Computed values

Compound & Space group & System & Functional & Remark & Result & measured \\
\hline
FeSeO4 & Pmn21 & N substituting for O (site 1 of 3), 12.5% N & DFT-HSE06 & not the ground state & calculated energy gap between occupied and unoccupied states 1.689 eV; net magnetic moment of the simulation cell (spin only) 9 Bohr magnetons; maximum spin magnetic moment on a single atom 4.119 Bohr magnetons & - \\
TlAgNa2F6 & R3, No. 146 & Sn at the Tl position (Sn_Tl), 1 out of 4 & DFT-HSE06 & - & calculated energy gap between occupied and unoccupied states 0.000 eV & - \\
ordered PbS0.2Te0.8 & C2/m, No. 12 & Bi at the Pb position (Bi_Pb) (next to 6 Te), 1 out of 15 & revTPSS & - & calculated energy gap between occupied and unoccupied states 0.000 eV & - \\
zinc-blende InAs & - & Te at the In position (Te_In), 1 out of 16 & WC & - & calculated energy gap between occupied and unoccupied states 0.000 eV; calculated maximum gap around the Fermi energy 0.229 eV & undoped InAs (zinc blende, F-43m): band gap 0.42 eV \\
Ga3In3As2Sb4 & Cm, No. 8 & neutral As monovacancy (V_As) (next to 3 Ga and 1 In), 36-atom supercell & DFT-PBEsol & - & calculated energy gap between occupied and unoccupied states 0.000 eV & - \\
ordered Ge0.25Si0.75 & P3m1, No. 156 & neutral Si monovacancy (V_Si) (site 3 of 6), 32-atom supercell & DFT-HSE06 & - & calculated energy gap between occupied and unoccupied states 0.000 eV & - \\
ordered In0.2Al0.8Sb & I-4m2, No. 119 & neutral Sb monovacancy (V_Sb) (site 3 of 3), 30-atom supercell & DFT-r2SCAN & doubtful: the moment doesn't fit the electron count, so bands are partly filled on this k-mesh & calculated energy gap between occupied and unoccupied states 0.000 eV & - \\
SnGe7SeTe7 & P1, No. 1 & neutral Ge monovacancy (V_Ge) (site 6 of 7), 32-atom supercell & DFT-r2SCAN & - & calculated energy gap between occupied and unoccupied states 0.000 eV & - \\